| compound | symmetry | system | method | remark | result | observed |
|---|---|---|---|---|---|---|
| Sr2GeO4 | I4/mmm | +1% biaxial strain in the (001) plane | TASK | - | computed E_gap 4.2 eV | - |
| HgAlSbTe | R3m | - | PET-OMAD-S+D3(BJ) (machine-learned potential) | - | lowest Γ-point phonon frequency excluding acoustic modes (imaginary reported as negative) 18.18 cm^-1 | - |
| NbRhAl₂ | P4/mmm | - | DFT (PBEsol) | - | density of states within about 0.2 eV of the Fermi energy 0.388 states/eV per atom; avg. Fermi velocity vF 4.815 10⁵ m/s; VRH shear modulus G 88.21 GPa; aggregate Young's modulus Y (VRH) 226.9 GPa; single-crystal elastic constant C11 302.0 GPa; single-crystal elastic constant C12 107.0 GPa | - |
| Ga2SbS4 | I4/m | +2.4% biaxial strain in the (001) plane | DFT (r2SCAN) | - | out-of-plane strain normal to (001) -0.342 % | - |
| CdSnPAs | R3m | - | DFT (PBEsol) | - | bulk modulus B 56 GPa | - |
| Mo2IrNiCu2Al2 | P-4m2 | - | DFT (r2SCAN) | - | density of states within about 0.2 eV of the Fermi energy 0.870 states/eV per atom | - |
| Cu₂ZnI₄ | I-42m | - | hybrid DFT (HSE06) | - | crystallographic density Dx 5.103 g/cm3; mean distance to the closest neighbouring atom 2.640 Å; a 6.164 Å; lattice parameter c 11.99 Å; average nearest-neighbor distance at the 4-coordinate Zn site 2.639 Å | - |
| BaScAu₂Ga₂ | P-3m1 | - | hybrid DFT (HSE06) | - | lowest Γ-point phonon frequency excluding acoustic modes (imaginary reported as negative) 55.68 cm^-1 | - |
| SrScZn₄ | Pmmm | - | DFT (PBEsol) | - | bulk modulus B 54 GPa | - |
| ScFe₄Au | F-43m | - | DFT (PBEsol) | - | net magnetic moment μ 1.4 μB per atom | - |
| NbVS₃Te | P3m1 | - | optB88-vdW | doubtful: it includes the strain energy of another functional's geometry | formation enthalpy -1.0 eV per atom | - |
| CoNi3V2Si6 | Fmm2 | - | DFT (r2SCAN) | - | density of states within about 0.4 eV of the Fermi energy 0.498 states/eV per atom; highest zone-center phonon frequency of the computed cell 407.0 cm^-1; E_mix (ref. Co₂VSi₃ and Ni₂VSi₃, both P-4m2) -22.73 meV per atom | - |
| Rb2PdSSe | Imm2 | - | DFT (r2SCAN) | - | formation enthalpy -1.1 eV per atom | - |
| SiGe | P3m1 | at 3 GPa | PET-OMAD-S (machine-learned potential) | - | atomic volume 20 Å3/atom | - |
| Rb₂ThPbSeS₃ | Pm | - | r²SCANh+SOC | - | computed smallest valence-to-conduction band gap at the same k-point 2.893 eV | - |
| TiAg₂ | P6/mmm | - | DFT (PBEsol) | without LO-TO splitting | highest optical phonon frequency at Γ 198 cm^-1 | - |
| Ti₂HfCN₂ | Imm2 | - | DFT (PBEsol) | - | formation enthalpy -1.6 eV per atom | - |
| RbKPdBr4 | Pmmm | - | AM05 | - | formation enthalpy -1.3 eV per atom | - |
| B₃N₂As | P3m1 | at p = 8 GPa | DFT (r2SCAN) | - | atomic volume 8 Å3/atom | - |
| pyrochlore Lu2V2O7 | Fd-3m | at 12 GPa | DFT (r2SCAN) | - | a 9.738 Å; crystallographic density Dx 8.111 g/cm3; mean distance to the closest neighbouring atom 1.958 Å; smallest first-neighbour distance of lutetium 2.108 Å; maximum distance from Lu to its first-shell neighbors 2.108 Å; relative change in volume ΔV/V0 -4.797 % | Lu2V2O7 (Fd-3m) at ambient pressure: a = 9.94 Å (powder XRD) |
| Mg₂NiAu | Fm-3m | - | DFT (LDA) | - | lowest Γ-point phonon frequency excluding acoustic modes (imaginary reported as negative) 101.6 cm^-1 | - |
| InAl₃Sb₂As₂ | Cm | - | rSCAN | - | computed E_gap 0.3 eV | - |
| Sc₂Hf₂O₇ | C2/m | - | r²SCAN+D3(BJ)-ATM | - | lowest Γ-point phonon frequency excluding acoustic modes (imaginary reported as negative) 34.03 cm^-1; ⟨ε∞⟩ 3.746; long-wavelength index of refraction (isotropic average) 1.935 | - |
| TlNbOBr₄ | C2 | at p = 2 GPa | rev-vdW-DF2 | - | computed smallest valence-to-conduction band gap at the same k-point 1.147 eV | - |